Simulation summary

| Formula | Symmetry | System | Method | Remark | Result | experiment |
|---|---|---|---|---|---|---|
| cubic CdHe$_2$SnF$_6$ | Fm$\bar{3}$m, cubic | - | EV93 | - | ⟨ε$_∞$⟩ 2.023; zero-frequency electronic refractive index (directional average) 1.422; refractive index difference n$_e$ − n$_o$ 0.000 | - |
| monoclinic CdZn$_3$TeSe$_3$ | Pm, monoclinic | - | PBEsol | doubtful | ⟨ε$_∞$⟩ 8.141; zero-frequency electronic refractive index (directional average) 2.853 | - |
| Cs4RbCuO2Se | P4/mmm | - | PBEsol | doubtful | ⟨ε$_∞$⟩ 3.686; zero-frequency electronic refractive index (directional average) 1.920 | - |
| triclinic Cs$_2$KLa$_3$Te$_5$Se | P1, triclinic | - | r²SCAN | - | ⟨ε$_∞$⟩ 5.340; zero-frequency electronic refractive index (directional average) 2.311 | - |
| Rb3CsHFBr2 | Pm, No. 6 | - | EV93 | - | ⟨ε$_∞$⟩ 2.432; zero-frequency electronic refractive index (directional average) 1.559 | - |
| trigonal BaSrAl$_3$GaO$_8$ | P3, trigonal | - | r²SCAN | - | ⟨ε$_∞$⟩ 2.998; zero-frequency electronic refractive index (directional average) 1.731; refractive index difference n$_e$ − n$_o$ -0.036 | - |
| orthorhombic potassium iodate | Pmn2$_1$, orthorhombic | - | r²SCAN | - | ⟨ε$_∞$⟩ 3.430; zero-frequency electronic refractive index (directional average) 1.852 | KIO3 (triclinic, P1): refractive index 1.8343 (single crystal, at 589 nm, greatest principal value, 298 K) |
| GaVO4 | Fd-3m | - | AM05 | - | ⟨ε$_∞$⟩ 4.665; zero-frequency electronic refractive index (directional average) 2.160; refractive index difference n$_e$ − n$_o$ 0.000 | - |
| δ-rubidium triiodoplumbate | - | - | r²SCAN | - | ⟨ε$_∞$⟩ 4.398; zero-frequency electronic refractive index (directional average) 2.097 | RbPbI3 (Pnma): electronic permittivity 4.82 (film, refractive index from interference) |
| tetragonal AgCd$_2$InS$_4$ | I$\bar{4}$2m, tetragonal | - | r2SCAN+D3(BJ)-ATM | doubtful | ⟨ε$_∞$⟩ 5.980; zero-frequency electronic refractive index (directional average) 2.445 | - |
| tetragonal RbAuH$_3$ | I4/mmm, tetragonal | - | r²SCAN | - | ⟨ε$_∞$⟩ 4.601; zero-frequency electronic refractive index (directional average) 2.145; refractive index difference n$_e$ − n$_o$ -0.203 | - |
| TlKHgTe | F-43m | - | PBEsol | doubtful | ⟨ε$_∞$⟩ 13.21; zero-frequency electronic refractive index (directional average) 3.635 | - |
| Zn5SSe4 | I-4 | - | PBEsol | doubtful: two programs disagree under PBEsol | ⟨ε$_∞$⟩ 7.143; zero-frequency electronic refractive index (directional average) 2.673 | - |
| monoclinic CsK$_3$Au$_2$BiSb | Pm, monoclinic | - | PBEsol | doubtful | ⟨ε$_∞$⟩ 8.407; zero-frequency electronic refractive index (directional average) 2.900 | - |
| orthorhombic BaYCuS$_3$ | Cmcm, orthorhombic | sheared by +1.12% between the [001] and [010] axes | PBEsol | doubtful | ⟨ε$_∞$⟩ 7.007; zero-frequency electronic refractive index (directional average) 2.647 | - |
| TiO2 | Pa-3 | on the lattice of GeO2 | PBEsol | - | ⟨ε$_∞$⟩ 9.559; zero-frequency electronic refractive index (directional average) 3.092; refractive index difference n$_e$ − n$_o$ 0.000 | unstrained TiO2 (anatase, I41/amd): refractive index 2.54 (at 589 nm, mean of principal indices); unstrained TiO2 (rutile, P42/mnm): electronic permittivity 7.3 (square of refractive index), size of the birefringence 0.287 (mean value) |
| rhombohedral TeSeO$_6$ | R$\bar{3}$, rhombohedral | under uniaxial strain of +2.4% in the [0001] direction, other dimensions fixed | AM05 | doubtful | ⟨ε$_∞$⟩ 6.309; zero-frequency electronic refractive index (directional average) 2.512 | - |
| cubic potassium metatantalate | Pm$\bar{3}$m, cubic | sheared by +3.6% between the [001] and [110] axes | LDA | - | ⟨ε$_∞$⟩ 5.536; zero-frequency electronic refractive index (directional average) 2.353 | unstrained KTaO3 (Pm-3m): electronic permittivity 4.3 (single crystal, infrared reflectivity); unstrained KTaO3 (cubic perovskite, Pm-3m): refractive index 2.24 (single crystal, paraelectric phase) |
| triclinic ordered KI$_{1.5}$Cl$_{0.5}$ | P$\bar{1}$, triclinic | - | r²SCAN | - | ⟨ε$_∞$⟩ 3.436; zero-frequency electronic refractive index (directional average) 1.854 | - |
| NaAcPb2Se4 | I4/mmm | - | PBEsol | doubtful | ⟨ε$_∞$⟩ 12.94; zero-frequency electronic refractive index (directional average) 3.597 | - |
| MgP2O6 | P-31m | - | EV93 | - | ⟨ε$_∞$⟩ 3.069; zero-frequency electronic refractive index (directional average) 1.752; refractive index difference n$_e$ − n$_o$ -0.153 | MgP2O6 (amorphous): refractive index 1.4974 (at 546.06 nm, melt-quenched glass) |
| MgLa2SiO6 | R-3 | - | r²SCAN | - | ⟨ε$_∞$⟩ 4.363; zero-frequency electronic refractive index (directional average) 2.089; refractive index difference n$_e$ − n$_o$ -0.017 | - |
| orthorhombic Rb$_2$H$_4$SeSI$_2$ | Pmm2, orthorhombic | - | r2SCAN+D3(BJ)-ATM | - | ⟨ε$_∞$⟩ 2.677; zero-frequency electronic refractive index (directional average) 1.636 | - |
| cubic NaLi$_3$HfS$_4$ | P$\bar{4}$3m, cubic | - | PBEsol | - | ⟨ε$_∞$⟩ 3.435; zero-frequency electronic refractive index (directional average) 1.853; refractive index difference n$_e$ − n$_o$ 0.000 | - |
| orthorhombic ordered In$_{0.2}$Ga$_{0.8}$N | Imm2, orthorhombic | - | PBEsol | doubtful | ⟨ε$_∞$⟩ 6.735; zero-frequency electronic refractive index (directional average) 2.595 | - |
| LaHgO6I | P312 | - | PBEsol | - | ⟨ε$_∞$⟩ 4.472; zero-frequency electronic refractive index (directional average) 2.115; refractive index difference n$_e$ − n$_o$ -0.148 | - |
| trigonal Ba$_2$Cd$_2$O$_2$SeTe | P3m1, trigonal | - | PBEsol | doubtful | ⟨ε$_∞$⟩ 5.979; zero-frequency electronic refractive index (directional average) 2.445 | - |
| monoclinic AgAsO$_2$ | P2$_1$/m, monoclinic | - | r²SCAN | doubtful: it relaxed to a cell whose proportions differ from the given one's by over 8% | ⟨ε$_∞$⟩ 5.334; zero-frequency electronic refractive index (directional average) 2.309 | - |
| Li2CdSiSe3Te | Cm | - | r²SCAN | - | ⟨ε$_∞$⟩ 5.545; zero-frequency electronic refractive index (directional average) 2.355 | - |
| monoclinic GaAlSTe$_2$ | Cc, monoclinic | - | r²SCAN | - | ⟨ε$_∞$⟩ 6.742; zero-frequency electronic refractive index (directional average) 2.597 | - |
| tetragonal BiAlO$_3$ | P4mm, tetragonal | - | r2SCAN+D3(BJ)-ATM | - | ⟨ε$_∞$⟩ 5.261; zero-frequency electronic refractive index (directional average) 2.294; refractive index difference n$_e$ − n$_o$ -0.309 | - |
| HfTiSi2S8 | I-4m2 | - | r2SCAN+D3(BJ)-ATM | doubtful | ⟨ε$_∞$⟩ 9.599; zero-frequency electronic refractive index (directional average) 3.098 | - |